DFT results

Q: What does DFT-PBEsol give for Mg6CuAg in I4/mmm?
A: The formation enthalpy is -0.06 eV/atom.

Q: What does MACE-MPA-0 (machine-learned potential) give for SiO$_2$ (silica) in P1?
A: The formation enthalpy is -2.94 eV/atom.
As measured, SiO2 (alpha quartz, P3121) has a formation enthalpy of -910.94 kJ/mol, or -3.1471 eV/atom.

Task: estimate the PET-MAD-S 1.6 (machine-learned potential) result for CsFI in I4/mmm.
Answer: formation enthalpy -2.04 eV/atom

Task: estimate the hybrid DFT (HSE06) result for Al$_4$As$_4$BN in R3m.
Answer: formation enthalpy -0.34 eV/atom

Task: estimate the DFT (LDA) result for As$_4$CdGeHgSn in I-4.
Answer: formation enthalpy 0.01 eV/atom

Q: What does SCAN give for Li$_2$NaSSe$_3$Ta in Cm (remark: doubtful: it includes the strain energy of another functional's geometry)?
A: The formation enthalpy is -1.18 eV/atom.

Task: estimate the optB88-vdW result for Ag$_2$InO$_4$ in I4$_1$/a (remark: doubtful: it includes the strain energy of another functional's geometry).
Answer: formation enthalpy -0.76 eV/atom

Q: What does DFT-PBEsol give for GeSiW in P3$_2$12?
A: The formation enthalpy is -0.13 eV/atom.

Task: estimate the DFT-PBEsol result for L12 AgPt$_3$ in Pm-3m.
Answer: formation enthalpy 0.03 eV/atom

Task: estimate the DFT (r2SCAN) result for C$_5$Ge$_2$Si$_3$ in Imm2.
Answer: formation enthalpy 0.70 eV/atom

Task: estimate the PET-OMat-S (machine-learned potential) result for ZrRuCoP2 in I-4m2.
Answer: formation enthalpy -0.86 eV/atom

Task: estimate the RPA@r²SCAN result for GaBNP in P3m1.
Answer: formation enthalpy -0.13 eV/atom

Q: What does SevenNet-0 (machine-learned potential) give for Ir$_2$NbW in Pmmm?
A: The formation enthalpy is -0.48 eV/atom.

Q: What does DFT-PBEsol give for AgGa$_2$LaZn in I-4m2?
A: The formation enthalpy is -0.50 eV/atom.

Q: What does DFT (r2SCAN) give for Al$_4$HgSSb$_4$ in R3m?
A: The formation enthalpy is -0.31 eV/atom.

Task: estimate the DFT (r2SCAN) result for In3O4I in P4/mmm.
Answer: formation enthalpy -1.35 eV/atom

Task: estimate the SevenNet-0 (machine-learned potential) result for GeSe$_4$Sr$_2$ in Ama2.
Answer: formation enthalpy -1.32 eV/atom

Q: What does DFT (r2SCAN) give for In2HfN3 in P-3m1 (remark: doubtful: two programs disagree under PBEsol)?
A: The formation enthalpy is -0.44 eV/atom.

Task: estimate the DFT-PBEsol result for GaKTe$_2$ in I4/mcm.
Answer: formation enthalpy -0.67 eV/atom

Task: estimate the DFT (r2SCAN) result for Ba$_2$CaSSe$_3$Sn in Pm.
Answer: formation enthalpy -1.84 eV/atom

Q: What does MACE-MPA-0 (machine-learned potential) give for TiZrGe2As2 in P4mm?
A: The formation enthalpy is -0.66 eV/atom.

Q: What does DFT (LDA) give for B$_2$PbS$_6$Zr in R-3?
A: The formation enthalpy is -0.81 eV/atom.

Q: What does PET-OMat-S (machine-learned potential) give for Ti2N in P-31m?
A: The formation enthalpy is -1.33 eV/atom.
When Ti2N (P42/mnm) is measured, the formation enthalpy is -1.373 eV/atom (handbook value quoted as experimental).

Task: estimate the WC result for AuSiSr in P6$_3$/mmc.
Answer: formation enthalpy -0.68 eV/atom

Q: What does hybrid DFT (HSE06) give for AgPSr$_2$ in R-3m?
A: The formation enthalpy is -0.72 eV/atom.

Q: What does r²SCAN+D3(BJ)-ATM give for Hg$_4$MgSeTe$_4$ in R3m?
A: The formation enthalpy is -0.35 eV/atom.

Q: What does DFT-PBEsol give for Fe$_3$Rh in Pm-3m (remark: not the ground state)?
A: The formation enthalpy is 0.09 eV/atom.

Q: What does DFT-PBEsol give for MgGeO$_3$ (magnesium metagermanate) in P2$_1$/m (remark: doubtful: it includes the strain energy of another functional's geometry)?
A: The formation enthalpy is -2.03 eV/atom.
When MgGeO3 (phase not stated) is measured, the formation enthalpy is -1208.3 kJ/mol, or -2.5046 eV/atom (298 K).

Q: What does r²SCAN+D3(BJ) give for AsBiS$_3$ in Pmn2$_1$?
A: The formation enthalpy is -0.31 eV/atom.

Q: What does DFT-PBEsol give for TiRhPt in Imm2?
A: The formation enthalpy is -0.70 eV/atom.

Q: What does DFT-PBEsol give for Ba$_2$S$_3$Sn in C2/c?
A: The formation enthalpy is -1.58 eV/atom.

Task: estimate the OFR2 result for SiWCN in P3m1.
Answer: formation enthalpy -0.12 eV/atom